We ran DFT-PBEsol on Ni2MnGa (Fm-3m) (+1.5% biaxial strain in the (111) plane) and found that its lattice constant a is 5.754 Å, its density is 8.442 g/cm³, its mean distance to the nearest neighbour is 2.452 Å, its shortest distance from Ga to its first shell of neighbours is 2.451 Å, its longest distance from Ga to its first shell of neighbours is 2.505 Å and its strain normal to the (111) plane is -0.770 %. When Ni2MnGa (L2_1, Fm-3m) is measured, a = 5.827 Å (293 K, read from a figure, depends on cooling time, X-ray diffraction). When unstrained Ni2MnGa (L2_1, Fm-3m) is measured, the density is 8.22 g/cm³ (single crystal, X-ray density from cell with a = 5.805 A, X-ray diffraction).

We ran RPBE on Eu2CdZn (P4/mmm) (at 1 GPa) and found that its largest spin moment on one atom is 6.970 μB.

We ran DFT-PBE on PdNi3Si4 (Pm) (+0.75% biaxial strain in the (100) plane) and found that its longest distance from Si to its first shell of neighbours is 2.772 Å and its strain normal to the (100) plane is -0.590 %.

When double perovskite Cs2AgInF6 (-1.5% uniaxial strain along [001]) is calculated with DFT-r2SCAN, the energy relative to the unstrained cell is 0.773 meV/atom and the uniaxial stress, positive in tension is -0.786 GPa.

When Ba2Mn2Sb3Bi (Immm) (-1.5% biaxial strain in the (001) plane) is calculated with PET-OMat-S (machine-learned potential), the volume is 31 Å³/atom.

When a 2D form of WTiMoS6 (+0.5% uniaxial strain in its plane, at right angles to a shortest lattice vector) is calculated with GFN1-xTB (tight binding), the energy relative to the unstrained cell is 0.250 meV/atom and the uniaxial stress, positive in tension is 0.319 N/m.

When K2AlBZrO6 (R3m) is calculated with PBE0@PBE, the calculated band gap is 5.9 eV.

When Al4PSbAs2 (I-4) is calculated with DFT-PBE, the calculated smallest direct gap is 1.104 eV.

We ran revPBE+D3(BJ) on hexagonal Li3P (P63/mmc) (remark: without LO-TO splitting) and found that its highest zone-center phonon frequency is 571 cm-1.

We ran MS2 on Na2O (Pn-3m) and found that its volume is 21 Å³/atom. When Na2O (Fm-3m) is measured, the volume is 14.25 Å³/atom (diffraction).

When a sheet of PtSSe is calculated with DFT-PBE, the lattice constant a is 3.659 Å, the mean distance to the nearest neighbour is 2.456 Å and the height between the outermost atoms is 2.546 Å.

We ran PET-OMat-S (machine-learned potential) on Fe5Pt2Ni3 (P4/mmm) and found that its bulk modulus is 179 GPa.

We ran DFT-PBEsol on Al2ScInN4 (P2/m) (+1.6% uniaxial strain along [001]) and found that its calculated band gap is 1.8 eV.

When Co2B (I4/mcm) is calculated with DFT (LDA), the volume is 8 Å³/atom. In the lab, Co2B (I4/mcm) shows a volume of 8.85 Å³/atom (diffraction).

We ran DFT-PBEsol on Hg5S3SeTe (R3m) (on the lattice of Cd5S3SeTe) and found that its mean distance to the nearest neighbour is 2.573 Å and its mean distance from the Hg site to its 4 nearest neighbours is 2.609 Å.

When MoSi3C4 (P3m1) is calculated with DFT-PBEsol, the volume is 11 Å³/atom.